We ran r2SCAN on HgAg2SiSe4(001) surface (space group I-42m, tetragonal) and found that its IP is 5.08 eV.

When the (0001) face of zirconium bromide (ZrBr) (space group R-3m, rhombohedral) is calculated with r²SCAN+D4, the γ_surf is 0.10 J/m².

When a dilute As solute in Nb5C2 (space group C2/c) is calculated with r2SCAN, the C-site substitutional solution enthalpy of As is 0.19 eV, the heat of solution of arsenic on the carbon sublattice at the solubility limit is 2.22 eV and the volume change per As atom substituting for C is 14.7 Å³.

When calcium bismuth gallium oxide (Ca2BiGaO6) (space group P21/c, monoclinic) is calculated with r2SCAN, the volume per atom is 12.2 A^3/atom.

When Rb3NbO8 (space group I-42m, tetragonal) is calculated with r2SCAN, the elongation of the equilibrium crystal shape is 1, the Wulff shape flatness is 1.1, the percentage of total facet area from the dominant form in the equilibrium morphology is 56 %, the mean surface energy of the equilibrium morphology is 0.35 J/m², the E_f of a 5 nm nanoparticle is -1.482 eV per atom and the sphericity of the Wulff shape is 0.94.

When lanthanum cobalt gallium oxide (La2CoGaO6) (space group R-3, rhombohedral) is calculated with r²SCAN+rVV10, the net magnetization is 0.00 μB/atom.

We ran r2SCAN on Zr3Co2Ge3 (space group Cmcm) and found that its calculated E_g is 0.00 eV.

When intermetallic Ag5Ga(11-21) surface (space group P-62m, hexagonal) is calculated with r²SCAN+rVV10, the γ_surf is 1.21 J/m².

We ran DD-RSH-CAM with spin-orbit coupling on Sn6SiO8 (space group P63mc) and found that its calculated DD-RSH-CAM E_g(min. direct) − E_g(fundamental) is 0.00 eV.

We ran HSE06 on PbFCl-type ZrOS and found that its calculated E_g is 1.60 eV.

We ran DD-r²SCANH with spin-orbit coupling on magnesium indium sulfide (Mg3In2S6) (space group C2/m, monoclinic) and found that its lowest direct band-to-band transition energy minus band gap in DD-r2SCANH is 0.37 eV.

We ran HSE06 on TiRb2TeO6 (space group R3, rhombohedral) and found that its calculated E_g is 3.95 eV.

We ran r²SCAN+rVV10 on intermetallic Fe6Co (space group R-3m, rhombohedral) and found that its largest atomic magnetic moment is 2.86 μ_B, its volume magnetization μ_0M is 2.54 T, its absolute value of the spin polarization at E_F is 57 % and its energetic preference for ferromagnetism over the lowest-lying alternative ordering is 161 meV per magnetic atom.

When B4C (space group Cm, monoclinic) is calculated with the study of doping limits (r²SCAN, against HSE06's band edges), the CBM energy minus n-type Fermi-level pinning energy is 2.33 eV, the p-type Fermi level limit above E_v is -0.58 eV and the lower of the n-type and p-type doping limits is -0.58 eV.

Experiment gives AlTi3C2 (P63/mmc) a shear modulus of 124 GPa (295 K, pulse-echo ultrasound) and a Young's modulus of 301 GPa (polycrystal, coarse-grained). We ran r2SCAN on α-AlTi3C2 and found that its shear modulus μ is 138 GPa and its Young's modulus of elasticity is 326 GPa.

We ran RPBE on the (111) surface of L12 LaSn3 (space group Pm-3m) (remark: on (111), O next to La, H to La and Sn) and found that its RPBE activation energy for H2O dissociation from the gas phase is 0.51 eV, its dissociation barrier of adsorbed H2O (RPBE) is 0.93 eV and its E_TS for H2O dissociation in RPBE is 0.514 eV.

When the (118) surface of Hg5TeSe4 (space group I-4m2) is calculated with r2SCAN, the γ_surf is 0.20 J/m².

When Ga3Ba3SbSi2O14 (space group P321, trigonal) is calculated with HSE06, the calculated E_g is 5.38 eV.

When intermetallic Zr4NiZn (space group I422, tetragonal) is calculated with r2SCAN, the formation energy per atom is -0.22 eV per atom.

When antifluorite Mg2Ge (space group Fm-3m, cubic) is calculated with r2SCAN, the volume per atom is 21.5 A^3/atom.

When calcium aluminum selenide (CaAl2Se4) (space group Cccm, orthorhombic) (ion: Mn2+, site: Ca) is calculated with r²SCAN+U, scaled to measurement, the photoluminescence (PL) emission energy of divalent manganese from r2SCAN with a Hubbard U correction is 2.109 eV.

We ran the study of adsorption in the RPA (on RPBE's orbitals and r²SCAN+U's structures) on wurtzite ZnO(10-10) surface (space group P63mc, hexagonal) (sites: 1) and found that its adsorption energy of CO in the random phase approximation is -0.31 eV.

We ran r²SCAN+rVV10 on cesium potassium tantalum iodide (Cs15KTa8I48) (space group F-43m, cubic) and found that its formation energy per atom is -1.12 eV per atom.

When a neutral Cd monovacancy in ordered Mg0.8Cd0.2Te (space group P3m1, trigonal) is calculated with r²SCAN+rVV10, the total magnetic moment change ΔM upon vacancy formation is 1.62 μ_B.

We ran r2SCAN on CdHg2SeS2 (space group Cm, monoclinic) and found that its calculated lowest direct bandgap is 0.13 eV.

When zirconium germanide (Zr5Ge3) (space group P63/mcm, hexagonal) is calculated with PBEsol, the volume per atom is 19.3 A^3/atom.

We ran the study of adsorption in HSE06+D4 (starting from r²SCAN's structures) on the (10-10) face of titanium vanadium gallium nitride (Ti3VGa2N2) (space group P3m1, trigonal) (remark: on one of two sides that nearly tie) and found that its hydrogen adsorption energy E_ads at the HSE06-D4 level is -0.65 eV.

When In2GeTe (space group I-42d, tetragonal) is calculated with HSE06, the net magnetization is 0.00 μB/atom.

When intermetallic Pd3Ga (space group I4/mmm, tetragonal) is calculated with r2SCAN, the bulk modulus K is 177 GPa.

We ran r²SCANh, with r²SCAN's spin-orbit correction on lead magnesium zinc oxide (PbMg7Zn24O32) (space group P1, triclinic) (wavelength: 470, thickness: 1000, diameter: 30, bias: 2, gap: own, bands: semilocal) and found that its calculated photodiode band gap is 2.10 eV.

We ran G₀W₀@r²SCAN, before the exciton on strontium cadmium chloride (SrCd2Cl6) (space group P-31m, trigonal) and found that its calculated QP gap E_g (G₀W₀, no e–h interaction) is 6.52 eV.

When alpha-V2Sr2O7 is calculated with r2SCAN, the shear modulus μ is 25 GPa and the Young's modulus of elasticity is 67 GPa.